Calculated properties

FeSi-type CrSi; DFT-PBEsol; density of states within about 0.2 eV of the Fermi level: 1.055 states/eV per atom
NbWS₄ (Cm), +2.4% uniaxial strain along [001]; PBE+D3(BJ); volume: 18.1 Å³/atom
ScP2S4I (P4/mmm), at 1.5 GPa; DFT-r2SCAN; change in volume: -2.461 %
ZrTiSe₄ (P4̄m2); r²SCAN+rVV10; calculated band gap: 0.23 eV
pyrochlore Lu₂Zr₂O₇ (Fd3̄m); DFT-HSE06; calculated smallest direct gap: 3.950 eV
ScBiTi2O6 (R3); SevenNet-l3i5 (machine-learned potential); shear modulus (Hill average): 37.63 GPa; Young's modulus (Hill average): 103.8 GPa; elastic constant C11: 225.4 GPa; elastic constant C12: 133.8 GPa; elastic constant C13: 111.4 GPa; elastic constant C33: 159.0 GPa
Bi2TiAlO6 (P4/mmm); DFT (LDA) (remark: doubtful: it includes the strain energy of another functional's geometry); formation energy: -2.32 eV/atom
Cu2O (Pn-3m), +1% uniaxial strain along [111]; PET-OMat-S (machine-learned potential); volume: 13.1 Å³/atom; vs experiment: unstrained Cu2O (Pn-3m): volume = 12.97 Å³/atom (diffraction)
WS₂, sheet, +0.5% biaxial strain in its plane; HSE06@PBE; electron affinity: 3.66 eV
PtIrNi2Si2 (P3m1); PET-OMat-S (machine-learned potential); elastic constant C44: 48.35 GPa; Poisson's ratio (Hill average): 0.355; longitudinal speed of sound in a polycrystal: 4.534 km/s; transverse speed of sound in a polycrystal: 2.148 km/s; elastic Debye temperature: 302.8 K
CdAu₃ (Pm3̄m); LDA+SOC (remark: doubtful); density of states within about 0.2 eV of the Fermi level: 0.338 states/eV per atom; mean Fermi velocity: 10.52 10⁵ m/s
HfNb₃O₈ (C2/m), on the lattice of HfV3O8; DFT-PBE; density of states within about 0.4 eV of the Fermi level: 0.523 states/eV per atom
Ga₂BAsSb₂ (P3m1); PET-MAD-S 1.6 (machine-learned potential); volume: 23.1 Å³/atom
LaBiAl₂O₆ (P4/nbm); DFT-PBE; formation energy: -2.64 eV/atom
Ru5Cu2Al3 (P2/m), at 10 GPa; DFT-PBEsol; lattice constant a: 6.516 Å; lattice constant b: 2.922 Å; lattice constant c: 6.530 Å; density: 9.529 g/cm³; mean distance to the nearest neighbour: 2.513 Å; shortest distance from Ru to its first shell of neighbours: 2.508 Å
AuGa₃ (Amm2); DFT-r2SCAN; density of states within about 0.2 eV of the Fermi level: 0.324 states/eV per atom
LaErPAs (R3m), +1.5% uniaxial strain along [0001]; DFT-PBE (remark: doubtful); density of states within about 0.2 eV of the Fermi level: 0.875 states/eV per atom; spin polarisation near the Fermi level: -65.58 %
GaAl₂B₃N₆ (P3m1); LAK; calculated band gap: 4.46 eV
zircon-type ScPO₄, -0.75% uniaxial strain along [110]; PET-MAD-S 1.6 (machine-learned potential); energy relative to the unstrained cell: 0.191 meV/atom; uniaxial stress, positive in tension: -0.806 GPa
SrTiO₃ (P6₃/mmc); DFT-HSE06; calculated smallest direct gap: 3.295 eV; vs experiment: SrTiO3 (Pm-3m): smallest direct gap = 3.74 eV (photoelectrolysis quantum efficiency)
KCr3O8 (C2/m), -2% uniaxial strain along [001]; DFT-PBEsol (remark: doubtful: the gap is so narrow that the bands may be inverted); hole mass (harmonic mean over directions): 2.258 m_e
TaNbMo₃Mn (R3m); DFT-PBE; density of states within about 0.2 eV of the Fermi level: 1.092 states/eV per atom; spin polarisation near the Fermi level: 23.15 %; largest spin moment on one atom: 1.693 μB
NbSnS₂ (P6₃/mmc), at 6 GPa; DFT (LDA); density of states within about 0.2 eV of the Fermi level: 0.305 states/eV per atom
ZrSiO₄ (Pmc2₁); PBE+rVV10L (remark: doubtful: it includes the strain energy of another functional's geometry); formation energy: -2.89 eV/atom; vs experiment: ZrSiO4 (phase not stated): formation enthalpy = -2033.4 kJ/mol (298 K)